DFT results

PBE run on tetragonal SrCaHf₂O₆ (P4/mmm), P = 6 GPa finished: volume = 13.5 Å³/atom
PBE+U run on hexagonal Gd₃Fe₁₁B₄ (P6/mmm) finished: volume = 12.6 Å³/atom
PET-OMat-S (machine-learned potential) run on cubic Cs₂RbInF₆ (Fm3̄m), uniaxial [111] strain of -4.5% finished: volume = 22.1 Å³/atom
PBE+U run on hexagonal Zn₄FeGaO₇ (P6₃/mmc) finished: volume = 11.8 Å³/atom
PBE run on cubic PtPdSi (F4̄3m), uniaxial [001] strain of -1.5% finished: volume = 15.8 Å³/atom
PBEsol run on rhombohedral GeSi₉ (R3m), uniaxial [0001] strain of +1.6% finished: volume = 20.5 Å³/atom
PET-OMat-S (machine-learned potential) run on hexagonal WMo₂N₃ (P6₃/mmc), (0001) biaxial strain, ε = -2.4% finished: volume = 9.8 Å³/atom
r2SCAN run on trigonal Mg₂Cd₄S₃Se₃ (P3m1) finished: volume = 26.3 Å³/atom
PBEsol run on rhombohedral Ge₉Si (R3m) finished: volume = 23.4 Å³/atom
PBEsol run on orthorhombic PtNi₃Ge₄ (Cmmm), P = 2 GPa finished: volume = 13.2 Å³/atom
PBEsol run on TaNbS2F4 (P4/mmm), -2% uniaxial strain along [100] finished: volume = 18.8 Å³/atom
PBE+D3(BJ) run on trigonal GaAlN₂ (P3m1), uniaxial [11̄00] strain of +3.6% finished: volume = 11.4 Å³/atom
r2SCAN run on rock-salt RbI (Fm-3m), at 1 GPa finished: volume = 47.1 Å³/atom; vs expt.: RbI (Fm-3m) at ambient pressure: volume = 49.21 Å³/atom (diffraction)
PBEsol run on thiospinel ZnCo₂S₄ finished: volume = 15.3 Å³/atom
PBE run on Sr2ZrTiO6 (I4/m), at 2 GPa finished: volume = 13.0 Å³/atom
PBEsol run on trigonal WNiP₂ (P3̄m1) finished: volume = 13.2 Å³/atom
LDA run on Na2GeO3 (Cmc21), at 5 GPa finished: volume = 12.2 Å³/atom; vs expt.: Na2GeO3 (Cmc21) at ambient pressure: volume = 13.83 Å³/atom (diffraction)
PBE run on Al2B2N3Sb (Amm2) finished: volume = 14.6 Å³/atom
LDA run on tetragonal SnPbSi₂Ge₄ (I4̄), (001) biaxial strain, ε = -2% finished: volume = 23.4 Å³/atom
PET-OMAD-S+D3(BJ) (machine-learned potential) run on cubic Al₂SbAs (F4̄3m) finished: volume = 25.1 Å³/atom
r2SCAN run on monoclinic BaSr₂Sn₃O₆ (C2), (001) biaxial strain, ε = -2.4% finished: volume = 17.1 Å³/atom
PBEsol run on monoclinic Rb₄NCl (C2/m), (001) biaxial strain, ε = -2.4% finished: volume = 43.9 Å³/atom
LDA run on cubic cesium aluminate (Fd3̄m) finished: volume = 16.2 Å³/atom; vs expt.: volume = 16.60 Å³/atom (diffraction)
MACE-MPA-0 (machine-learned potential) run on monoclinic Zr₃W₃C₅ (Cm) finished: volume = 12.5 Å³/atom
PBEsol run on cubic Au₄InSb (F4̄3m), P = 4 GPa finished: volume = 19.6 Å³/atom
MACE-MPA-0 (machine-learned potential) run on orthorhombic OsRuB₄ (Pmm2), (001) biaxial strain, ε = +2% finished: volume = 9.2 Å³/atom
r2SCAN run on cubic CsRb₃Au₄ (Im3̄m) finished: volume = 35.8 Å³/atom
PET-OMat-S (machine-learned potential) run on rhombohedral CdSnSTe (R3m) finished: volume = 32.5 Å³/atom
PET-OMAD-S (machine-learned potential) run on Mg2Si (Fm-3m) finished: volume = 21.1 Å³/atom; vs expt.: volume = 21.34 Å³/atom (diffraction)
PBE run on Cd4InGaO6 (P2/m) finished: volume = 13.5 Å³/atom
PBE run on hexagonal Re₃Sb₂S₃ (P6̄2m) finished: volume = 18.6 Å³/atom
PBEsol run on orthorhombic Ag₅In₃Sb₄ (Pmm2) finished: volume = 22.7 Å³/atom